| Formula | Space group | System | Theory | Remark | Highest optical phonon frequency at Γ [cm^-1] | measured |
|---|---|---|---|---|---|---|
| ZnYAlCa | P4mm | - | GGA-PBEsol | without LO-TO splitting | 225 | - |
| Mo2Ti | Cmmm | lattice fixed to that of TiNb2 | GGA-PBEsol | without LO-TO splitting | 223 | - |
| hexagonal tungsten mononitride | P-6m2 | shear strain of +0.75% between the [0001] and [1-100] directions | HSE | without LO-TO splitting | 506 | - |
| W3Mo2Ta | P4/mmm | - | MACE-MPA-0 (machine-learned potential) | without LO-TO splitting | 240 | - |
| AlGa2CdLa | I-4m2 | - | PET-OMat-S (machine-learned potential) | without LO-TO splitting | 230 | - |
| RhMg2 | P-3m1 | - | PET-OMat-S (machine-learned potential) | without LO-TO splitting | 358 | - |
| SrNiP | P-6m2 | on the lattice of SrPtP | HISS | without LO-TO splitting | 245 | - |
| Sn3TeSe5 | R3 | (0001) plane strained biaxially by -0.75% | DFT-LDA | without LO-TO splitting | 238 | - |
| HfY2MgO6 | R-3 | - | r²SCAN | without LO-TO splitting | 700 | - |
| kesterite-type copper zinc tin sulfide | - | uniaxial [001] strain of +3% | r²SCAN | without LO-TO splitting | 342 | unstrained Cu2ZnSnS4 (I-4): highest zone-centre phonon 352 cm⁻¹ (single crystal, polarised Raman scattering) |
| Zn2Au2Pd | R-3m | -1.5% biaxial strain in (0001), no Poisson relaxation | r²SCAN | without LO-TO splitting | 198 | - |
| HgP2 | Pna21 | - | GGA-PBEsol | without LO-TO splitting | 457 | - |
| BaGa2Se2Te2 | Cccm | - | PET-OMAD-S (machine-learned potential) | without LO-TO splitting | 253 | - |
| Ga5PAs2Sb2 | R3m | - | PET-MAD-S 1.6 (machine-learned potential) | without LO-TO splitting | 349 | - |
| Be3Hg2S2Te3 | Imm2 | - | PET-MAD-S 1.6 (machine-learned potential) | without LO-TO splitting | 514 | - |
| GaNaAsH | P3m1 | - | GGA-PBEsol | without LO-TO splitting | 1515 | - |
| cinnabar-type cadmium telluride | P3121 | uniaxial [1-100] strain of +1% | HSE | without LO-TO splitting | 160 | unstrained CdTe (F-43m): highest zone-centre phonon 141 cm⁻¹ (Raman scattering) |
| AuNO2F6 | P2/m | P = 2 GPa | rVV10 | without LO-TO splitting | 2313 | - |
| CoTi3 | Immm | shear strain of +4.5% between the [100] and [001] directions | MEAM (force field) | doubtful: it relaxed to a cell whose proportions differ from the given one's by over 8%; without LO-TO splitting | 320 | - |
| AlGaCu | I4mm | - | GGA-PBEsol | without LO-TO splitting | 248 | - |
| Pd3S2 | R32 | - | r²SCAN | without LO-TO splitting | 282 | - |
| In2MnZnF6 | Fm-3m | +1% biaxial strain in the (110) plane | GGA-PBEsol | without LO-TO splitting | 449 | - |
| CaSb2SnO6 | R3 | shear strain of +2.25% between the [1-100] and [0001] directions | GGA-PBEsol | without LO-TO splitting | 660 | - |
| Ga4PAsSb2 | Pmm2 | +1.5% [010] uniaxial strain, lateral dimensions fixed | SevenNet-0+D3(BJ) (machine-learned potential) | without LO-TO splitting | 304 | - |